Calculated properties

HSE03 gives substitutional Zr on the Y site (ZrY) in YLiSe2 (R-3m, no. 166) (dopant: Zr, 25%) a computed widest gap near the Fermi level of 1.689 eV and a computed gap between filled and empty levels of 0.000 eV.
PBE0@PBE predicts that a neutral Se vacancy (site 3 of 3) in WMoSe3Te (P3m1) (24-atom cell) has a computed widest gap near the Fermi level of 1.204 eV and a computed gap between filled and empty levels of 1.204 eV.
PBE predicts that VScSr2O6 (I4/m, no. 87) has a computed widest gap near the Fermi level of 1.399 eV and a computed gap between filled and empty levels of 1.399 eV.
PBEsol predicts that a neutral In-on-Al antisite defect (InAl) (site 2 of 2) in Al2InScO6 (R3, no. 146) (40 atoms per supercell) has a computed widest gap near the Fermi level of 3.397 eV and a computed gap between filled and empty levels of 3.397 eV.
PBEsol predicts that scheelite-type ZrGeO4 has a computed widest gap near the Fermi level of 3.915 eV and a computed gap between filled and empty levels of 3.915 eV.
HSE06@PBE predicts that a neutral O self-interstitial (O_{i}) in Sn3GeO8 (Immm, no. 71) (24 atoms per supercell) has a computed widest gap near the Fermi level of 2.846 eV and a computed gap between filled and empty levels of 2.846 eV.
r2SCAN+rVV10 gives a neutral vacancy on the Li sublattice (VLi) (site 2 of 2) in WMoCuLi2O8 (P1, no. 1) (26 atoms per supercell) a computed widest gap near the Fermi level of 1.231 eV and a computed gap between filled and empty levels of 0.346 eV.
HSE06 gives a two-dimensional crystal of CdI2 (biaxial strain ε_∥ = +1%) a computed widest gap near the Fermi level of 3.562 eV and a computed gap between filled and empty levels of 3.562 eV.
When Al0.5In0.5N (alloy, wurtzite, P63mc) is measured, the optical gap is 2.56 eV (film, sputtered on sapphire, degenerate n-type 10^20-10^21 cm-3, Burstein-Moss shifted). HSE06 predicts that a neutral Al-on-In antisite defect (AlIn) in AlInN2 (P3m1, no. 156) (36 atoms per supercell) has a computed widest gap near the Fermi level of 2.268 eV and a computed gap between filled and empty levels of 2.268 eV.
Experiment gives undoped LiNbO3 (R3c) a band gap of 3.88 eV (UV absorption edge). mBJ gives a neutral Li interstitial in ferroelectric LiNbO3 (R3c) (40-atom cell) a computed widest gap near the Fermi level of 3.713 eV and a computed gap between filled and empty levels of 0.000 eV.
Measurements on WSSe (P3m1) find an optical gap of 1.89 eV (film, 1 layer, 4 K, reflectance contrast and photoluminescence). r2SCAN+D3(BJ) predicts that WSSe (P-6m2, no. 187) has a computed widest gap near the Fermi level of 0.812 eV and a computed gap between filled and empty levels of 0.812 eV.
When undoped SiO2 (P42/mnm) is measured, the optical gap is 8.75 eV (single crystal, 290 K, optical absorption threshold). PBE+D3(BJ) gives a neutral interstitial H atom (H_{i}) in stishovite (SiO2) (24 atoms per supercell) a computed widest gap near the Fermi level of 5.195 eV and a computed gap between filled and empty levels of 0.000 eV.
r2SCAN gives Hg9Zn9PS17 (P31m) a computed widest gap near the Fermi level of 0.490 eV and a computed gap between filled and empty levels of 0.000 eV.
PW91 gives ZrHf3O8 (I-42m, no. 121) a computed widest gap near the Fermi level of 4.310 eV and a computed gap between filled and empty levels of 4.310 eV.
PBE+D3 gives SrBaF4 (R-3m, no. 166) a computed widest gap near the Fermi level of 6.497 eV and a computed gap between filled and empty levels of 6.497 eV.
HSE06@PBE predicts that N substituting for O in Li8HfO6 (R-3) (16.7% N) has a computed widest gap near the Fermi level of 3.685 eV, a computed gap between filled and empty levels of 1.988 eV, a net spin moment of the cell of 1 μB and a largest spin moment on one atom of 0.261 μB.
PBE predicts that substitutional Cd on the Li site (CdLi) (site 2 of 2) in NbTaLi2O6 (R3, no. 146) (1 out of 8) has a computed widest gap near the Fermi level of 3.116 eV and a computed gap between filled and empty levels of 0.000 eV.
PBE+D3 gives substitutional Ge on the Ga site (GeGa) (site 2 of 3) in AlGaN2 (P3m1, no. 156) (dopant: Ge, 16.7%) (remark: doubtful) a computed widest gap near the Fermi level of 1.148 eV.
PBE+D3(BJ) gives a neutral vacancy on the Ga sublattice (VGa) in GaInS2 (P-6m2, no. 187) (32 atoms per supercell) (remark: doubtful: the moment doesn't fit the electron count, so bands are partly filled on this k-mesh) a computed widest gap near the Fermi level of 0.471 eV and a computed gap between filled and empty levels of 0.000 eV.
PW91 predicts that Fe substituting for Mo in a sheet of MoS2 (25% Fe) has a computed widest gap near the Fermi level of 0.495 eV and a computed gap between filled and empty levels of 0.100 eV.
PBE+D3(BJ) gives AlGaAs2 (P3m1, no. 156) (-0.8% biaxial strain in the (0001) plane) a computed widest gap near the Fermi level of 0.806 eV and a computed gap between filled and empty levels of 0.806 eV.
PBE+D3(BJ) gives a neutral vacancy on the Te sublattice (VTe) (next to 3 Sb) in a sheet of BiSbSeTe2 (35 atoms per supercell) a computed widest gap near the Fermi level of 0.425 eV and a computed gap between filled and empty levels of 0.425 eV.
PBE predicts that a neutral O interstitial in Ge2Si (Pm) (24-atom cell) has a computed widest gap near the Fermi level of 0.291 eV and a computed gap between filled and empty levels of 0.291 eV.
r2SCAN gives a neutral Ge-on-Te antisite defect (GeTe) (site 1 of 4) in SnGe4STe4 (Cm, no. 8) (30 atoms per supercell) (remark: doubtful) a computed widest gap near the Fermi level of 0.702 eV.